Calculated properties

crystal & case & functional & average volume per atom [Å³/atom] & experiment \\
\hline
moganite (SiO$_2$) & under biaxial strain of -1.5% in the (100) plane & PBEsol & 13 & unstrained SiO2 (C2/c): volume = 12.67 Å³/atom (298 K, diffraction) \\